Simulation summary

HSE06@PBE run on ordered Cd₀.₅Zn₀.₅S (P4̄m2), at 2 GPa finished: calculated band gap Eg = 2.61 eV
HSE06@PBE run on SrGaSnH (P3m1), +3% uniaxial strain along [0001] finished: calculated band gap Eg = 0.93 eV
PBEsol run on rhombohedral Al4C3 (R-3m), at 10 GPa finished: calculated band gap Eg = 1.22 eV [expt.: Al4C3 (R-3m) at ambient pressure: band gap 2.3 eV (single crystal, optical absorption)]
GLLB-SC run on chalcopyrite NaPN₂ finished: calculated lowest direct band-gap energy E_dir = 7.868 eV
r2SCAN run on TiMoN₂ (Imm2), -2.4% biaxial strain in the (001) plane (remark: doubtful: the gap is so narrow that the bands may be crossed or inverted) finished: calculated band gap Eg = 0.10 eV
r2SCAN run on W₄Nb (R3̄m) finished: basal-plane ρλ = 9.823 10⁻¹⁶ Ω m², c-axis resistivity scaling figure of merit (ρ0λ) = 9.136 10⁻¹⁶ Ω m², isotropic Poisson ratio (VRH) = 0.297, longitudinal wave velocity of the polycrystalline aggregate = 5.271 km/s, shear sound speed (polycrystalline) = 2.834 km/s, Debye temperature ΘD from the average sound velocity = 371.9 K
WC run on MgO (Fm3̄m), +2.4% biaxial strain in the (001) plane finished: calculated lowest direct band-gap energy E_dir = 4.312 eV [expt.: unstrained MgO (NaCl type, Fm-3m): band gap 8.0 eV]
LDA run on CsBi₂ (Fd3̄m) finished: calculated band gap Eg = 0.00 eV [expt.: band gap 0 eV (a metal, no gap)]